Calculated properties

compound & space group & case & theory & remark & highest Γ-point phonon frequency [1/cm] & lab value \\
\hline
cesium rubidium cadmium phosphide CsRbCd₂P₂ & P4mm & - & rev-vdW-DF2 & without LO-TO splitting & 236 & - \\
Cd1 Hg2 S1 Te2 & Cm & - & PBEsol & without LO-TO splitting & 260 & - \\
Bi3 In1 Se3 Te3 & R3m & - & r2SCAN+D3(BJ) & without LO-TO splitting & 169 & - \\
rubidium thallium selenide RbTlSe & R3m & - & PBEsol & without LO-TO splitting & 130 & - \\
Ga2 Se2 Te1 & R3̄m & - & rVV10 & without LO-TO splitting & 213 & - \\
LiNbO3-type MgTiO3 & R3c & - & N12 & without LO-TO splitting & 789 & MgTiO3 (R-3): highest zone-centre phonon = 714 cm⁻¹ (powder, 293 K, Raman spectroscopy) \\
Mn-Co compound MnCo & Pm3̄m & +3.6% biaxial (110) strain at constant perpendicular cell length & MEAM (force field) & without LO-TO splitting & 217 & - \\
Cd2Sn2AsP2Sb & C2 & - & r²SCAN & without LO-TO splitting & 313 & - \\